Simulation summary

[PET-OMat-S (machine-learned potential)] tetragonal CoNiAl₂ intermetallic (I4/mmm, #139): isotropic shear modulus μ (Hill approximation) = 67.68 GPa, Hill-averaged Young's modulus = 178.2 GPa, elastic modulus C11 = 287.8 GPa, elastic modulus C12 = 49.73 GPa, elastic modulus C13 = 149.2 GPa, elastic modulus C33 = 188.1 GPa
[LDA] tetragonal manganese mononitride: electronic DOS in a window of about ±0.4 eV centered on the Fermi energy = 0.543 states/eV per atom, largest local spin magnetic moment μ_spin = 2.953 μB [experimental value: MnN (theta-MnN, tetragonally distorted NaCl type, I4/mmm): ordered moment = 3.3 μB (for Mn, 300 K, neutron powder diffraction)]
[HSE06+D3(BJ)] triclinic C₈H₇BrO₂Ru (P1̄, #2), at p = 6 GPa: theoretical lowest direct bandgap = 3.756 eV
[rev-vdW-DF2] rhombohedral tantalum disulfide (R3̄m, #166), shear strain of +0.75% between the [112̄0] and [0001] directions: electronic DOS in a window of about ±0.2 eV centered on the Fermi energy = 0.504 states/eV per atom, average band velocity magnitude at EF = 5.192 10⁵ m/s, strain energy = 0.031 meV/atom, tangential stress = 0.068 GPa
[GGA-PBEsol] cubic cesium potassium titanium fluoride (Cs₂KTiF₆) (Fm3̄m, #225), biaxial ε∥ = -0.75%, (111) plane: magnetic moment = 0.1 μB/atom
[rev-vdW-DF2] monoclinic niobium rhenium sulfide (Nb₂ReS₆) (Cm, #8): electronic DOS in a window of about ±0.2 eV centered on the Fermi energy = 0.418 states/eV per atom
[GGA-PBEsol] tetragonal barium gold tin arsenide (Ba₂Au₃Sn₄As) (P4̄m2, #115): electronic DOS in a window of about ±0.2 eV centered on the Fermi energy = 0.402 states/eV per atom
[PET-OMat-S (machine-learned potential)] tetragonal WRu₈ intermetallic (I4/mmm, #139): isotropic shear modulus μ (Hill approximation) = 150.1 GPa, Hill-averaged Young's modulus = 383.7 GPa, elastic modulus C11 = 529.4 GPa, elastic modulus C12 = 108.5 GPa, elastic modulus C13 = 227.2 GPa, elastic modulus C33 = 405.6 GPa
[r²SCAN] IrPd2NiSi4 (Pm): mean bond length between the Ir site and its 6 nearest neighbours = 2.457 Å
[r²SCAN] monoclinic Hf₅TiC₂N₄ (C2/m, #12): shortest C nearest-neighbour distance = 2.224 Å, maximum distance from C to its first-shell neighbors = 2.272 Å
[SevenNet-l3i5 (machine-learned potential)] EuCo4P3 (P4/mmm), +2% biaxial strain in the (001) plane: strain energy = 6.917 meV/atom, direction-averaged in-plane stress σip (positive for tension) = 3.914 GPa
[r²SCAN] SrAgAs (Immm): enthalpy of formation = -0.8 eV atom⁻¹